Computed values

We ran DFT-PBEsol on Cr5Al2CN2 (R-3m, No. 166) (FM state) and found that its V/N is 10.3 Å^3/atom.
We ran DFT-r2SCAN on KGaGeO4 (I-4) (-3% uniaxial strain along [110]) and found that its V/N is 16.3 Å^3/atom.
When NbZrInC (niobium zirconium indium carbide) (P-3m1, No. 164) is calculated with r2SCAN+SOC, the V/N is 17.1 Å^3/atom.
When hcp Cu ((0001)-plane biaxial strain: +3%) is calculated with DFT-HSE06, the V/N is 12.5 Å^3/atom. Experimentally, unstrained Cu (Fm-3m) has a volume of 11.81 Å³/atom (diffraction).